Calculated properties

Compound	Symmetry	Case	Method	Remark	Result	measured
Ni$_{2}$CoPt	R3m, rhombohedral	-	EAM (force field)	-	Hill-averaged shear modulus G$_{H}$ 60.88 GPa; E$_{VRH}$ 164.1 GPa; second-order elastic constant C$_{11}$ 279.0 GPa; second-order elastic constant C$_{12}$ 142.2 GPa; second-order elastic constant C$_{13}$ 120.9 GPa; second-order elastic constant C$_{33}$ 290.7 GPa	-
BaFCl	P4/nmm, tetragonal	under biaxial strain of -1.5% in the (100) plane, other dimensions fixed	DFT-PBEsol	doubtful	E$_{strain}$ 4.371 meV per atom	-
TiHfSi$_{2}$	Pmc2$_{1}$, orthorhombic	under biaxial strain of +4.5% in the (001) plane	PET-OMat-S (machine-learned potential)	-	mean atomic volume 17.0 Å3/atom	-
AgTlTe	Pnma	+1.6% biaxial strain in the (001) plane	DFT-PBE	-	mean atomic volume 29.3 Å3/atom	unstrained AgTlTe (Pnma): volume = 27.63 Å³/atom (diffraction)
WMoO$_{6}$	P4mm, tetragonal	-1.2% uniaxial deformation along [110]	GLLB-SC	doubtful: the cells may differ in a second way, such as a distortion that only some of them made, so their differences needn't come from the stated change	conduction-band effective mass 0.38 m0	-
SrIn2	P6/mmm	-	DFT-r2SCAN	-	formation energy from the elements -0.54 eV/atom	-
RbAsF$_{6}$	R$\bar{3}$, rhombohedral	-	DFT (LDA)	doubtful	direction-averaged hole mass m$_{h}$ (harmonic mean) 7.620 m0	-
FeCdF$_{4}$	P4/mmm, tetragonal	-	MACE-MPA-0 (machine-learned potential)	-	mean atomic volume 12.5 Å3/atom	-
AgAs$_{2}$	Pnnm, orthorhombic	-	DFT (LDA)	-	density of states within about 0.2 eV of the Fermi energy 0.257 states/eV per atom	-
TaMoN2	Pmm2	-	DFT-PBE	-	calculated energy gap 0.00 eV	-
Cu$_{6}$ZrHfB	P4mm, tetragonal	-	SevenNet-0 (machine-learned potential)	-	frequency of the lowest Γ-point optical mode (negative values denote imaginary frequencies) 65.67 1/cm	-
Ga$_{2}$Na$_{2}$Se$_{3}$Te	P3m1, trigonal	-	rev-vdW-DF2	-	formation energy from the elements -0.20 eV/atom	-
WSe2	-	sheet, on the lattice of WS2	DFT (LDA)	-	conduction-band effective mass 0.48 m0	-
Al$_{2}$Ba$_{3}$Si$_{2}$	Immm, orthorhombic	under biaxial strain of -1% in the (001) plane	DFT-r2SCAN	-	lattice parameter a 4.263 angstrom; lattice constant b 5.090 angstrom; unit cell dimension c 20.09 angstrom; mass density 3.978 g/cc; mean nearest-neighbour distance 2.950 angstrom; minimum first-shell distance around Al 2.531 angstrom	Al2Ba3Si2 (Immm): a = 4.204, b = 5.081, c = 19.57 Å (diffraction, on the paper's own axes)
TiSi2O6	C222	at 12 GPa	DFT (LDA)	-	conduction-band effective mass 2.27 m0	-
In2V2O3S3	C2	-	DFT-PBE	-	mean atomic volume 17.1 Å3/atom	-
BiAlPb$_{2}$O$_{6}$	Fm$\bar{3}$m, cubic	under 4 GPa	revPBE	-	calculated smallest direct gap 0.183 eV	-
Cu$_{2}$FCl	P4/mmm, tetragonal	under 8 GPa	DFT-PBE	-	calculated energy gap 0.00 eV	-
SnMoO5	Amm2	at 10 GPa	r2SCAN+D3(BJ)	doubtful	density of states within about 0.2 eV of the Fermi energy 0.118 states/eV per atom	-
GaCuF$_{4}$	R$\bar{3}$m, rhombohedral	-	vdW-DF-cx	-	mean atomic volume 11.2 Å3/atom	-
KLaHf2O6	Pmm2	-	GW (G₀W₀@PBE)	-	calculated smallest direct gap 5.596 eV	-
Os2Se3Te	P3m1	-	DFT-PBE	-	density of states within about 0.2 eV of the Fermi energy 0.731 states/eV per atom	-
SnMoS$_{4}$	Cmmm, orthorhombic	under 2 GPa	DFT-r2SCAN	-	density of states within about 0.2 eV of the Fermi energy 0.471 states/eV per atom	-
Pd$_{5}$La	P6/mmm, hexagonal	-	DFT-PBE	-	mean atomic volume 18.8 Å3/atom	volume = 17.97 Å³/atom (diffraction)
Zn$_{2}$Na$_{2}$O$_{3}$	P2$_{1}$/c, monoclinic	under biaxial strain of -1.2% in the (100) plane	CHGNet 0.3.0 (machine-learned potential)	-	E$_{strain}$ 1.087 meV per atom; mean in-plane stress σ$_{∥}$ (positive = tensile) -1.103 GPa	-
B2 CsCl	-	under biaxial strain of +1.5% in the (110) plane	DFT-PBE	-	frequency of the lowest Γ-point optical mode (negative values denote imaginary frequencies) 63.76 1/cm; mean clamped-ion dielectric constant 2.710	unstrained CsCl (Pm-3m): electronic permittivity = 2.63 (290 K)
LiNa$_{3}$S$_{4}$	P$\bar{3}$m1, trigonal	under biaxial strain of -2.4% in the (0001) plane	DFT-PBEsol	-	direction-averaged hole mass m$_{h}$ (harmonic mean) 1.455 m0; E$_{strain}$ 6.604 meV per atom; mean in-plane stress σ$_{∥}$ (positive = tensile) -2.204 GPa	-
Mg$_{6}$Cd$_{2}$S$_{5}$Se$_{3}$	P3m1, trigonal	under biaxial strain of +1.5% in the (0001) plane	PET-OMAD-S+D3(BJ) (machine-learned potential)	-	mean atomic volume 24.0 Å3/atom	-
BiY$_{2}$O$_{2}$	I4/mmm, tetragonal	under biaxial strain of +1.5% in the (001) plane, other dimensions fixed	DFT-PBEsol	-	mean nearest-neighbour distance 2.492 angstrom; minimum first-shell distance around Y 2.223 angstrom; first-shell Y bond distance (max.) 2.223 angstrom	-
zinc-blende GaSb	F-43m	-	DFT-PBE	-	empirically predicted hardness H$_{V}$ 4.364 GPa; polycrystalline longitudinal elastic wave velocity v$_{l}$ 3.985 km s⁻¹; shear sound speed (polycrystalline) 2.335 km s⁻¹; Debye temperature from elastic constants 248.1 K	Knoop hardness = 450 kgf/mm², or 4.41 GPa (300 K), longitudinal speed of sound = 4.26 km/s (298 K), transverse speed of sound = 2.52 km/s, Debye temperature = 269 K (zincblende, calorimetric, low-temperature limit)
Nb$_{2}$Hf$_{3}$C$_{5}$	R$\bar{3}$m, rhombohedral	under 5 GPa	PET-OMAD-S (machine-learned potential)	-	mean atomic volume 11.5 Å3/atom	-
Cu$_{3}$Ni$_{2}$	C2/m, monoclinic	under biaxial strain of +0.75% in the (100) plane	DFT-PBEsol	doubtful	density of states within about 0.2 eV of the Fermi energy 0.726 states/eV per atom	-